Simulation summary

Crystal & Space group & System & Theory & Average volume per atom [A^3/atom] & measured \\
\hline
Fe₂Co₂Pt & No. 160 & - & MACE-MPA-0 (machine-learned potential) & 12.7 & - \\
Sn₂Si₃Ge₅ & No. 44 & +1.5% axial strain in the [010] direction & GFN1-xTB (tight binding) & 24.9 & - \\
InAl3P2As2 & P3m1 & - & PET-OMAD-S (machine-learned potential) & 22.8 & - \\
WP (tungsten phosphide) & No. 187 & P = 10 GPa & PET-OMat-S (machine-learned potential) & 14.0 & WP (Pnma) at ambient pressure: volume 14.39 Å³/atom (diffraction) \\